DFT-PBE predicts that TaAl$_{5}$C$_{4}$Si$_{2}$ (P-3m1) has a mean density of states in a window of roughly ±0.4 eV centred on E$_{F}$ of 0.241 states/eV per atom.
Measurements on unstrained LaCrGe3 (hexagonal, P63/mmc) find a saturation moment per atom of 0.25 μB. DFT-PBE predicts that LaCrGe$_{3}$ (P6$_{3}$/mmc) (ε$_{biax}$ = -1.5% in the (11-20) plane) has a magnetic moment of 0.2 μB per atom.
DFT-PBE predicts that KNbH$_{3}$ (Pm-3m) (ε$_{biax}$ = +2% in the (111) plane) has a lattice parameter a of 4.024 Å, a theoretical density of 3.442 g/cm³, a mean nearest-neighbour (NN) spacing of 2.173 Å, a minimum first-shell distance around H of 2.012 Å, a longest H bond length in the first coordination shell of 2.012 Å and a lattice strain Δd/d$_{0}$ of the (111) planes of -0.977 %.
MACE-MPA-0 (machine-learned potential) predicts that CeTiO2S (P4/mmm) has a lowest zone-centre optic mode frequency (negative when imaginary) of -156.6 cm^-1.
Experiment gives CrBr2 (monoclinic, C2/m) a formation enthalpy of -302.1 kJ/mol (298 K). PBE+D3(BJ) predicts that CrBr$_{2}$ (P4$_{2}$/mnm) has an E$_{form}$ of -0.8 eV per atom.
Experiment gives unstrained CsCl (CsCl type, Pm-3m) a band gap of 8.3 eV (mostly low-temperature values). GW (G0W0 from PBE) gives alpha-CsCl (Pm-3m) (+0.5% biaxial strain in the (001) plane) a theoretical band gap of 7.4 eV.
SevenNet-0+D3(BJ) (machine-learned potential) predicts that LaY2LuO6 (P3m1) (+3% uniaxial strain along [0001]) has an atomic volume of 14 Å³ per atom.
As measured, unstrained Sr(Ga0.5Ta0.5)O3 (alloy, cubic) has a static permittivity of 26.9. DFT-PBE gives Sr$_{2}$GaTaO$_{6}$ (I4/m) (ε$_{biax}$ = +0.5% in the (001) plane) a static k value of 33.
DFT-r2SCAN gives ZnInGaTe$_{4}$ (C2) a lattice parameter a of 8.569 Å, a unit-cell parameter b of 12.35 Å, a lattice parameter c of 6.059 Å, a theoretical density of 5.566 g/cm³, a mean nearest-neighbour (NN) spacing of 2.675 Å and a lattice parameter β (conventional cell) of 135.0 degrees.
PET-OMat-S (machine-learned potential) predicts that Ca$_{2}$ZnGe$_{3}$H$_{2}$ (Pm) has an E$_{form}$ of -0.4 eV per atom.
Experiment gives unstrained FeS2 (Pnnm) a volume of 13.61 Å³/atom (diffraction). DFT (LDA) predicts that marcasite FeS$_{2}$ (ε$_{biax}$ = +2% in the (001) plane) has an atomic volume of 13 Å³ per atom.
Experiment gives unstrained Ag3PS4 (Pmn21) a band gap of 2.43 eV (powder, diffuse reflectance). HSE06@PBE predicts that Ag3PS4 (Pmn21) (+3.6% biaxial strain in the (001) plane) has a theoretical band gap of 2.0 eV.
PET-OMAD-S (machine-learned potential) gives TiHfCN (R3m) (-1.5% uniaxial strain along [0001]) an atomic volume of 11 Å³ per atom.
DFT-PBEsol predicts that LaB$_{2}$C$_{2}$ (P4/mbm) (+1% [110] uniaxial strain) has a mean density of states in a window of roughly ±0.2 eV centred on E$_{F}$ of 0.195 states/eV per atom, an energy relative to the unstrained structure of 1.369 meV/atom and a uniaxial stress (+ tensile, − compressive) of 4.160 GPa.
DFT-PBE gives Sc$_{6}$In$_{2}$CN (Fm-3m) a mean density of states in a window of roughly ±0.2 eV centred on E$_{F}$ of 0.364 states/eV per atom.
PW91 gives Ti$_{8}$Al$_{2}$C$_{3}$N$_{3}$ (P-3m1) (remark: doubtful: the average over energy may be far from the value at the Fermi level itself, and can even change the other way) a mean density of states in a window of roughly ±0.4 eV centred on E$_{F}$ of 0.449 states/eV per atom.
DFT-PBE gives RhGe (Pm-3m) a mean density of states in a window of roughly ±0.2 eV centred on E$_{F}$ of 1.179 states/eV per atom, an average Fermi velocity of 3.511 10⁵ m/s, an elastic modulus C$_{11}$ of 148.5 GPa, an elastic modulus C$_{12}$ of 189.3 GPa and an elastic modulus C$_{44}$ of 41.57 GPa.
PBE+D3(BJ) predicts that Hf2ZrS6 (P-3m1) (+1.5% uniaxial strain along [1-100], other dimensions held) has a mean nearest-neighbour (NN) spacing of 2.549 Å, a minimum first-shell distance around S of 2.545 Å and a longest S bond length in the first coordination shell of 2.566 Å.
SevenNet-0 (machine-learned potential) gives DyY2O4Cl (P4/mmm) an elastic modulus C$_{11}$ of 166.1 GPa, an elastic modulus C$_{12}$ of 63.06 GPa, an elastic modulus C$_{13}$ of 19.54 GPa, an elastic modulus C$_{33}$ of 98.08 GPa and an elastic modulus C$_{44}$ of -24.92 GPa.
MACE-MPA-0 (machine-learned potential) gives KBi$_{2}$ (Fd-3m) an atomic volume of 37 Å³ per atom.
DFT-r2SCAN gives LiCrGe$_{3}$O$_{8}$ (Pc) a largest single-site spin moment (m$_{max}$) of 2.830 μ_B.
DFT-PBEsol gives C15 MgZn$_{2}$ (initial space group Fd-3m) a mean density of states in a window of roughly ±0.2 eV centred on E$_{F}$ of 0.227 states/eV per atom.
TPSS predicts that Y3ScO6 (P3m1) has a theoretical band gap of 3.8 eV.
PET-OMat-S+D3(BJ) (machine-learned potential) predicts that YScB$_{2}$S$_{6}$ (R-3) has a Hill shear modulus of 28.00 GPa, a Young's modulus (Voigt–Reuss–Hill average) of 74.64 GPa, an elastic modulus C$_{11}$ of 131.3 GPa, an elastic modulus C$_{12}$ of 65.02 GPa, an elastic modulus C$_{13}$ of 55.72 GPa and an elastic modulus C$_{33}$ of 80.82 GPa.
rigid-ion Morse (force field) gives ordered Ge$_{0.75}$Si$_{0.25}$O$_{2}$ (C2/m) (-2.4% axial strain along [001] at fixed cross-section) an energy relative to the unstrained structure of 7.677 meV/atom and a uniaxial stress (+ tensile, − compressive) of -11.48 GPa.
DFT-PBEsol gives HfWZr$_{2}$Si$_{4}$ (Pm) (-3% [010] uniaxial strain) a lattice parameter a of 5.170 Å, a unit-cell parameter b of 3.654 Å, a lattice parameter c of 6.793 Å, a theoretical density of 8.505 g/cm³, a mean nearest-neighbour (NN) spacing of 2.520 Å and a minimum first-shell distance around Hf of 2.678 Å.
DFT-PBE gives Co$_{2}$Ag$_{2}$AlAs (P3m1) (+4.5% [0001] uniaxial strain) a mean density of states in a window of roughly ±0.2 eV centred on E$_{F}$ of 0.681 states/eV per atom, a largest single-site spin moment (m$_{max}$) of 0.000 μ_B, an energy relative to the unstrained structure of 4.870 meV/atom and a uniaxial stress (+ tensile, − compressive) of 2.300 GPa.
Experimentally, unstrained Ta5Ge3 (α, I4/mcm) has a band gap of 0 eV (metallic, no gap). DFT-PBE gives Ta$_{5}$Ge$_{3}$ (I4/mcm) (+1% [110] uniaxial strain) a theoretical band gap of 0.0 eV.
DFT-r2SCAN gives Li$_{3}$MnFe$_{2}$O$_{6}$ (C2/m) a magnetic moment of 0.0 μB per atom.
SevenNet-0 (machine-learned potential) predicts that Li$_{2}$NbBiO$_{6}$ (R-3) (ε$_{biax}$ = +2.25% in the (0001) plane) has an energy relative to the unstrained structure of 6.405 meV/atom and a ⟨σ$_{∥}$⟩ (tension positive) of 3.817 GPa.
GLLB-SC predicts that Zr3Si3N8 (R-3m) has a theoretical band gap of 2.6 eV.
In experiments on AlN (F-43m), the smallest direct gap is 5.93 eV (film, spectroscopic ellipsometry). DFT-PBE gives B1 AlN (pressure: 1.5 GPa) a theoretical lowest direct bandgap of 5.601 eV.